Ba2ScTaO6 (Fm-3m): theory against experiment

Band gap: calculated: TPSS 3.29 eV; LDA 3.07 eV; GGA-PBE 3.12 eV | lab: 4.66 eV (powder, diffuse reflectance)
Lattice constant a: calculated: LDA 8.134 Å | lab: 8.226 Å (powder, synchrotron X-ray diffraction); 8.231 Å (X-ray powder diffraction)